At the MS-PBEl level, BaSrRu₂O₆ (barium strontium ruthenium oxide) in No. 44 ([001] axis strained uniaxially by +1.5%) shows a net spin moment of 0.40 μB per atom.
According to DFT-PBEsol, HfVO₄ (hafnium vanadium oxide) in No. 113 has a net spin moment of 0.17 μB per atom.
According to DFT-PBEsol, Ra₂LaOsO₆ (radium lanthanum osmium oxide) in No. 225 (biaxially strained by +2% in the (001) plane) has a density of electronic states g(E) within roughly 0.2 eV on either side of the Fermi level of 0.228 states/eV per atom, a DOS spin polarization near E_F of 49.28 %, a largest on-site spin moment of 1.906 μ_B, a strain energy per atom of 10.51 meV per atom and an average in-plane normal stress (+ tensile, − compressive) of 5.353 GPa.
At the optPBE-vdW level, rocksalt barium oxide shows a bulk modulus of 71 GPa. Measurements on BaO (Fm-3m) find a bulk modulus of 73.97 GPa (rock salt, 296 K, adiabatic, Hill average of single-crystal constants, ultrasonic pulse).
At the revTPSS level, Ta₆FeAl₂ intermetallic in No. 189 shows a density of electronic states g(E) within roughly 0.2 eV on either side of the Fermi level of 0.647 states/eV per atom.
According to DFT-HSE06, Ca₂MnI₆ (calcium manganese iodide) in No. 162 (pressure: 0.5 GPa) has a largest on-site spin moment of 4.637 μ_B.
At the DFT-r2SCAN level, Ge1 O5 Sc2 in No. 15 shows a CBM effective mass of 0.99 m0.
At the DFT-PBEsol level, Ni3Sn-type Mn₃Sn (pressure: 2 GPa) shows a bulk modulus of 181 GPa. In experiments on Mn3Sn (hexagonal kagome, antiferromagnetic, P63/mmc) at ambient pressure, the bulk modulus is 64.5 GPa (single crystal, 300 K, resonant ultrasound spectroscopy).
According to evGW0@r2SCAN, Be1 S4 Te2 Zn5 in No. 146 has an absorption edge at α = 10 μm⁻¹ of 4.310 eV, a reflectance at 589 nm of 18.58 %, a 589 nm refractive index of 2.515, an extinction coefficient κ (λ = 589 nm) of 0.000, a 193 nm refractive index of 3.050 and an extinction coefficient κ (λ = 193 nm) of 1.908.
At the DFT-PBEsol level, VTi₂NbO₈ (vanadium titanium niobium oxide) in No. 35 (at the lattice parameters of VHf₂NbO₈) shows a net spin moment of 0.17 μB per atom.
At the MACE-MPA-0 (machine-learned potential) level, HfNi₆Al intermetallic in No. 38 shows a lowest zone-centre optic mode frequency (negative when imaginary) of 83.33 cm-1.
At the DFT-PBEsol level, Fe₅Pt₃ intermetallic in No. 119 shows a net spin moment of 1.84 μB per atom.
At the DFT (LDA) level, TlCoF6 in R-3 shows a net spin moment of 0.50 μB per atom.
According to r2SCAN+D3(BJ), C₁₀H₂₄P₂O₄ in No. 12 ([001] axis strained uniaxially by +2%) has a strain energy per atom of 0.060 meV per atom and an applied uniaxial stress (σ > 0 for tension) of -0.074 GPa.
At the r2SCAN+rVV10 level, RhCo₃ intermetallic in No. 187 (+1% [0001] uniaxial strain, lateral dimensions fixed) shows a net spin moment of 1.50 μB per atom.
According to DFT-HSE06, PdSnTeSe3 in P21 (+1% uniaxial strain along [010]) has a calculated direct band gap of 0.855 eV.
According to DFT-PBEsol, tetragonal BaTiO3 in P4mm has a lattice parameter a of 3.959 angstrom, a cell parameter along the c axis of 4.036 angstrom, a calculated density of 6.120 g/cm3 and an average nearest-neighbor distance of 2.089 angstrom. In experiments on it, a = 3.992 Å (perovskite) and the density is 5.9 g/cm³.
At the PBEsol+DMFT level, RbCuCoTe₂ (rubidium copper cobalt telluride) in No. 119 (at the lattice parameters of RbCuMnTe₂) shows a maximum long-time d-shell magnetic moment in the paramagnetic phase of 2.854 μ_B and a maximum short-time (τ = 0) d-shell moment of 2.890 μ_B.
At the MACE-MPA-0 (machine-learned potential) level, C1 In2 O1 in No. 166 shows a V/N of 15.4 Å3/atom.
At the HSE06+D3 level, C₄H₉NO₄Se in No. 7 (pressure: 4 GPa) shows a V/N of 8.4 Å3/atom.
At the DFT-PBEsol level, HfCuF₆ (hafnium copper fluoride) in No. 147 shows a calculated density of 5.338 g/cm3, an average nearest-neighbor distance of 1.914 angstrom, a lattice parameter a of 5.345 angstrom and a cell parameter along the c axis of 13.43 angstrom.
At the DFT-r2SCAN level, Ir₈Ni intermetallic in No. 139 ([100] axis strained uniaxially by -0.75%) shows a cell parameter along the c axis of 3.827 angstrom, a calculated density of 21.31 g/cm3, an average nearest-neighbor distance of 2.672 angstrom, a minimum first-shell distance around Ni of 2.668 angstrom, a d_max from Ni to its first coordination shell of 2.701 angstrom and an average lateral strain of 0.187 %.
According to AM05, Pb₃Ti₂SnO₉ (lead titanium tin oxide) in No. 8 (remark: doubtful: it includes the strain energy of another functional's geometry) has an E_f of -2.12 eV atom⁻¹.
At the TASK level, MgTlO6I in P312 shows a CBM effective mass of 0.27 m0.
According to r2SCAN+SOC, Ru4AgGa5 in P4/mmm has a calculated energy band gap of 0.00 eV.
At the DFT-r2SCAN level, As1 Ca2 Cs2 Sb1 in No. 99 (at the lattice parameters of Cs₂Sr₂AsSb) shows a CBM effective mass of 0.23 m0.
According to DFT (LDA), Ag₄In₃Sn₂Sb (silver indium tin antimonide) in No. 156 (remark: doubtful: it includes the strain energy of another functional's geometry) has an E_f of 0.02 eV atom⁻¹.
At the PET-OMat-S (machine-learned potential) level, Hf₂TiNb₃C₂ (hafnium titanium niobium carbide) in No. 156 shows a lowest zone-centre optic mode frequency (negative when imaginary) of 29.14 cm-1.
At the DFT-r2SCAN level, Al3 In4 N1 Sb6 in No. 160 shows a density of electronic states g(E) within roughly 0.4 eV on either side of the Fermi level of 0.102 states/eV per atom.
According to DFT-PBEsol, CrRuIrGa intermetallic in No. 160 ([1-100] axis strained uniaxially by -2%) has a net spin moment of 0.00 μB per atom.
According to DFT-PBEsol, PbHg₂ZnTe₄ (lead mercury zinc telluride) in No. 115 (remark: without LO-TO splitting) has a highest-frequency Γ mode without LO–TO splitting of 168 cm-1.
According to rVV10, alpha-Bi2SeO5 in Aem2 (+4.5% biaxial strain in the (010) plane, other dimensions held) has a strain energy per atom of 22.01 meV per atom and an average in-plane normal stress (+ tensile, − compressive) of 4.013 GPa.